With PET-OMat-S (machine-learned potential), we obtain for a Co substitutional in Rh in Fm-3m (1 in every 27 substituted) a substitution energy E_sub of 0.3 eV.

With HSE06 hybrid DFT, we obtain for a neutral S-on-Bi antisite (3-fold site) in a sheet of Bi2Sb2S3Se3 (cell size N_atoms = 30) a computed maximum bandgap in the neighbourhood of the Fermi energy of 1.171 eV, a computed energy of the lowest unoccupied state relative to the highest occupied state of 1.171 eV, a net spin magnetization integrated over the cell of 1 Bohr magnetons and a maximum atom-resolved spin moment of 0.262 Bohr magnetons.

Calculations on Co3Cu(11-20) in R-3m (slab thickness = 4.9 Å) with r²SCAN+rVV10 yield a D(E) averaged from about 0.2 eV below to about 0.2 eV above EF of 0.728 states/eV per atom and a maximum atom-resolved spin moment of 2.093 Bohr magnetons.

With r²SCAN+D3(BJ), we obtain for InP in P42/mnm a heat of formation of -0.3 eV atom⁻¹. Experimentally, InP (F-43m) has a formation enthalpy of -75 kJ/mol, or -0.39 eV/atom (298 K, thermochemical tables).

Calculations on Sb at the Hg position in Cu2HgSiSe2Te2 in Fmm2 (1 in every 4 substituted) with r²SCAN+SOC (remark: doubtful: it includes the strain energy of another functional's geometry) yield a substitution energy E_sub of 1.3 eV.

Calculations on Sc3Co2Pd(110) in P4/mmm (slab thickness = 4.4 Å) with PBEsol+SOC (remark: doubtful: it includes the strain energy of another functional's geometry) yield a surface formation energy of 1.5 J m⁻².

With PET-OMat-S (machine-learned potential), we obtain for Nb3W3Mo2(010) in Immm (slab thickness = 9.0 Å) a surface formation energy of 2.7 J m⁻².

With r²SCAN+SOC, we obtain for Sc at the Hf position in HfAsP in P4/nmm (1 in every 8 substituted) (remark: doubtful: it includes the strain energy of another functional's geometry) a substitution energy E_sub of -0.1 eV.

With r²SCAN+rVV10, we obtain for N substituting for C in TiCrC2 in P63/mmc (1 in 16) a substitution energy E_sub of -1.4 eV.

With DFT (PBEsol), we obtain for a (010) film of TaMoSi (about 12 Å thick ({100} on the underlying tetragonal axes), with Nb for the outermost Ta) an average distance from each atom to its closest neighbor of 2.519 angstrom, a thickness between the outermost atoms of 10.52 angstrom and a distance from a substituent to the closest unsubstituted atom of the slab of 2.503 angstrom.

With mBEEF, we obtain for Zn substituting for Si (next to 6 Ni and 2 Si) in PtNi3Si4 in P21/m (1 in 16) (remark: doubtful: it includes the strain energy of another functional's geometry) a substitution energy E_sub of 0.3 eV.

Calculations on a neutral N monovacancy (site 3 of 3) in Ta4WC2N3 in P3m1 (relative to the pure elements, supercell of 40 atoms) with HSE06 hybrid DFT (remark: doubtful: it includes the strain energy of another functional's geometry) yield a defect formation energy of 4.5 eV.

With DFT (PBEsol), we obtain for SrLaCuSe3(010) in P21/m (slab thickness = 4.1 Å) a valence band maximum below the vacuum level of 4.8 eV.

Calculations on GdCu2Ge2 in I4/mmm with DFT (PBEsol) yield a bulk elastic modulus of 111 GPa.

Calculations on the (010) surface of Hg2ZnS3 in Cmc21 (3.5 Å film) with rMS-RPBEl (remark: doubtful: it includes the strain energy of another functional's geometry) yield a surface formation energy of 0.1 J m⁻².

With r2SCAN meta-GGA, we obtain for La2Ti2SiO9 in C2/m (remark: doubtful: it includes the strain energy of another functional's geometry) a heat of formation of -3.5 eV atom⁻¹.

With vdW-DF2, we obtain for the (010) surface of CuVO3 in Cm (7.8 Å film) a total magnetic moment per atom of 0.0 Bohr magnetons per atom.

With SOGGA, we obtain for FeRh4Si2(0001) in R-3m (slab thickness = 6.6 Å) (remark: doubtful: it includes the strain energy of another functional's geometry) a surface formation energy of 2.1 J m⁻².

With r²SCAN+D3(BJ), we obtain for Ge at the Ga position (site 3 of 4) in CdGa5Al5O16 in Cm (1 in every 5 substituted) a substitution energy E_sub of 2.9 eV.

With DFT (PBEsol), we obtain for a neutral Ag-on-Cu antisite in AgCuAsO4 in I-4 (relative to the pure elements, supercell of 28 atoms) a defect formation energy of 1.0 eV.

Calculations on Y5Ag in P4/mmm with DFT (PBEsol) yield a bulk elastic modulus of 47 GPa.

With r²SCAN+D3(BJ)-ATM, we obtain for CsRbAu2O2 in Immm a direction-averaged optical dielectric constant of 3.771 and a directionally averaged long-wavelength refractive index of 1.942.

With HSE06 hybrid DFT, we obtain for Cd2SeS in Pmc21 a harmonic average of the effective mass of holes over crystal directions of 0.405 m₀.

With r2SCAN meta-GGA, we obtain for Mo5Ag2 in I4/mmm a lattice constant a of 3.158 angstrom and a length of lattice vector c of 22.74 angstrom.

With AM05, we obtain for As at the Ge position in pyrite-type GeN2 in Pa-3 (1 in every 8 substituted) a computed energy of the lowest unoccupied state relative to the highest occupied state of 0.000 eV.

With r2SCAN meta-GGA, we obtain for Sb at the Se position (site 2 of 2) in a sheet of Mo2SSe2Te (1 in every 12 substituted) (remark: doubtful) a work function Φ of 4.9 eV.

Calculations on a neutral Hf vacancy in HfNbRh6 in P4/mmm (32-atom cell) with HSE06 hybrid DFT yield a D(E) averaged from about 0.4 eV below to about 0.4 eV above EF of 0.562 states/eV per atom.

Calculations on the (001) surface of KScTi2O6 in C2/c (11.7 Å film) with r²SCAN+D3(BJ)-ATM yield a valence band maximum below the vacuum level of 6.3 eV.

Calculations on Co at the Pt position in C15 EuPt2 (1 in every 16 substituted) with DFT (PBEsol) yield a D(E) averaged from about 0.4 eV below to about 0.4 eV above EF of 2.712 states/eV per atom, a degree of spin polarisation around EF of 76.13 % and a maximum atom-resolved spin moment of 6.777 Bohr magnetons.

With r²SCAN-L, we obtain for La at the Sr position in SrCa7 in Fm-3m (1 in every 4 substituted) (remark: doubtful: it includes the strain energy of another functional's geometry) a substitution energy E_sub of 0.2 eV.

Calculations on a free-standing 2D crystal of TeAsCl in P63mc (2-layer) with r²SCAN+D3(BJ) (remark: doubtful) yield a valence band maximum below the vacuum level of 7.3 eV.

With HSE06 hybrid DFT, we obtain for Sc4CoSb(010) in C2/c (slab thickness = 12.2 Å) a work function Φ of 3.4 eV.